Calculated properties

Al2Ti (space group Immm); DFT (PBEsol); volume per atom: 15.9 Å³ per atom [experiment: Al2Ti (Cmmm): volume = 16.09 Å³/atom (diffraction)]
NbWSi4 (space group P4/mmm); PET-OMAD-S (machine-learned potential); volume per atom: 13.9 Å³ per atom
orthorhombic calcium chloride (space group No. 58); DFT (PBE); volume per atom: 29.0 Å³ per atom [experiment: volume = 28.09 Å³/atom (diffraction)]
ordered Hg0.5Zn0.5Te (space group No. 156); Stillinger-Weber (force field); volume per atom: 30.9 Å³ per atom
CoCuAl3 (space group No. 156); MACE-MPA-0 (machine-learned potential); volume per atom: 14.1 Å³ per atom
calcium acetylide-I; PW91; volume per atom: 16.1 Å³ per atom [experiment: CaC2 (P-1): volume = 16.32 Å³/atom (diffraction)]
fluorite-type barium fluoride; r2SCAN meta-GGA; volume per atom: 20.2 Å³ per atom [experiment: volume = 19.86 Å³/atom (diffraction)]
ordered MoAs0.5P0.5 (space group No. 187); PET-MAD-S 1.6 (machine-learned potential); volume per atom: 15.3 Å³ per atom
TaC2 (space group No. 191); DFT (PBEsol); volume per atom: 8.9 Å³ per atom
B2 MgLa (space group No. 221), +2% uniaxial strain along [001]; DFT (PBE); volume per atom: 31.3 Å³ per atom [experiment: unstrained MgLa (Pm-3m): volume = 31.05 Å³/atom (diffraction)]
PtBiSe (space group No. 198); PET-OMAD-S (machine-learned potential); volume per atom: 22.3 Å³ per atom
WHfSi (space group I4mm); AM05; volume per atom: 16.4 Å³ per atom
ZnPt (space group Pm-3m); MACE-MPA-0 (machine-learned potential); volume per atom: 14.6 Å³ per atom [experiment: ZnPt (P4/mmm): volume = 14.40 Å³/atom (diffraction)]
beryllium (Be) (space group No. 194), at 6 GPa; PET-OMAD-S (machine-learned potential); volume per atom: 7.5 Å³ per atom [experiment: Be (P63/mmc) at ambient pressure: volume = 8.11 Å³/atom (diffraction)]
θ-TaN (space group P-6m2); PET-OMAD-S (machine-learned potential); volume per atom: 10.6 Å³ per atom [experiment: volume = 10.78 Å³/atom (diffraction)]
GaBP2 (space group No. 115), at 4.5 GPa; PET-OMat-S (machine-learned potential); volume per atom: 15.3 Å³ per atom